First-principles data

Formula  Symmetry  System  Theory  Remark  Electron affinity [eV]  expt.
Li3Cl2I  No. 139  (100) surface, t_film = 7.8 Å  LAK  -  1.7  -
Sn3Se2S4  No. 2  ultrathin sheet, 1 monolayer  r²SCAN+D3(BJ)-ATM  -  5.2  -
elemental mercury (Hg)  -  slab model of the (001) surface, ca. 8 Å thick  WC  -  4.0  -
ZnPS3  C2/m  sheet, 2 layers  PBEsol+D3(BJ)  -  3.9  -
MgZn4O5  No. 139  (110) surface, t_film = 4.3 Å  B3LYP  -  3.0  Zn0.8Mg0.2O (P63mc): electron affinity 3.7 eV (film, UPS and UV-vis Tauc gap)
rubidium tetrahydroborate (RbBH4)  -  slab model of the (001) surface, with a thickness of about 10 Å, orientation given in the ordered crystal's own axes  revPBE  -  0.9  -
ZnSnAsP  No. 9  (010) surface, t_film = 12.2 Å  r2SCAN  -  4.4  -
BiInSe2Te  No. 160  ultrathin sheet, 1 monolayer  HSE06  -  4.7  -
strontium subnitride (Sr2N)  No. 166  (11-20) surface, t_film = 7.6 Å  PBE  -  1.8  -
orthorhombic zinc silicon nitride  -  (010) surface, t_film = 15.8 Å  PBE+D3(BJ)  -  3.4  -
aluminum nitride (AlN)  -  ultrathin sheet  r²SCAN+D4  -  2.1  -
indium(III) antimonide (InSb)  -  slab model of the (110) surface, t ≈ 9 Å, outermost Sb atoms replaced with As  HSE06@PBE  -  4.1  -
lead monoxide (PbO)  -  ultrathin sheet  HSE06@PBE  -  1.9  -
B3 zinc(II) oxide  -  (110) surface, t_film = 11.3 Å  PBE0@PBE  -  4.4  ZnO (P63mc): electron affinity 4.3 eV (n-type)
germanium (Ge)  -  (111) surface, film thickness: 16.4 Å, termination: H  WC  -  4.1  -
ScSbSe2Te  R3m  sheet, 2 layers  LAK  doubtful  3.5  -
V4GaS8  No. 216  (001) surface, t_film = 4.8 Å  PBEsol  -  5.2  -
BN  P-6m2  sheet, 2 layers  LDA  doubtful  1.9  BN (cubic, F-43m): electron affinity -0.3 eV
corundum-type In2O3  R-3c  (0001) surface, 12.3 Å film  PBEsol  -  5.4  In2O3 (Ia-3): electron affinity 4.5 eV
Pb5S4Se  Immm  (100) surface, 4.3 Å film  PBE  -  3.2  -
In2GaSb3  No. 156  (11-20) surface, t_film = 9.0 Å  PBEsol  -  4.0  -
zinc silicate (Zn2SiO4)  No. 55  (010) surface, t_film = 9.4 Å  LDA  -  3.5  -
BiSbSTe2  No. 160  ultrathin sheet, 1 monolayer  LDA  doubtful  4.6  -
scotlandite (lead(II) sulfite)  -  (010) surface, t_film = 8.0 Å  HSE06@PBE  -  3.1  -